With DFT (PBEsol), we obtain for an antimony dopant on a tellurium site in rhombohedral GeTe (substitution level 1/16) a length of lattice vector a of 4.137 angstrom, a unit-cell parameter c of 10.41 angstrom, a ⟨d⟩ from the doped site to its 6 NNs of 2.885 angstrom and a change in cell volume per atom of -1.277 %.
With DFT (PBEsol), we obtain for a neutral Si interstitial in Ge5Si (P3m1) (24-atom cell) a greatest distance moved by any host atom of 1.513 angstrom.
Calculations on the (100) surface of CdO (P42/mnm) (12.2 Å film) with DFT (PBEsol) yield a theoretical band gap of 0.23 eV. When bulk CdO (Fm-3m) is measured, the band gap is 0.8 eV.
With optB86b-vdW, we obtain for a (100)-oriented WGeSi surface (I4mm, No. 107) (9.8 Å thick) (remark: doubtful: it includes the strain energy of another functional's geometry) a surface energy γ of 2.56 J/m2.
Calculations on a nanosheet of LiO₄I (I4₁/a, No. 88) (4-layer stack) with r²SCAN+D4 (remark: doubtful) yield a reciprocal of the direction-averaged inverse hole effective mass of 3.598 mₑ.
Calculations on Sn₃GeSi₂N₈ (Imm2, No. 44) with DFT (PBEsol) yield a length of lattice vector a of 5.978 angstrom, a b-axis length of 6.068 angstrom and a unit-cell parameter c of 8.490 angstrom.
Calculations on In₄P₃As (R3m, No. 160) with r2SCAN meta-GGA yield a length of lattice vector a of 4.212 angstrom and a unit-cell parameter c of 41.26 angstrom.
With r2SCAN meta-GGA, we obtain for Zr₂GeSiO₈ (Imm2, No. 44) an average volume per atom of 10.7 A^3/atom.
With PBE+D3(BJ), we obtain for SnGeS4 (I41/a) (remark: doubtful) a static εr of 10.5.
Calculations on Al₄Sb₃P (P-43m, No. 215) with PBE+D3(BJ) yield an effective mass of electrons of 0.20 mₑ.
With HSEsol, we obtain for CoAl₂O₄ (Fd-3m, No. 227) a theoretical energy gap between occupied and unoccupied states of 4.871 eV and a largest single-site spin moment (m_max) of 2.661 Bohr magnetons. In the lab, it shows an ordered moment of 2.4 μB (spinel, powder, for Co, 1.6 K, zero-field 59Co NMR with measured hyperfine coupling).
With HSE06 hybrid DFT, we obtain for perovskite KZnF3 (Pm-3m) a theoretical band gap of 6.25 eV.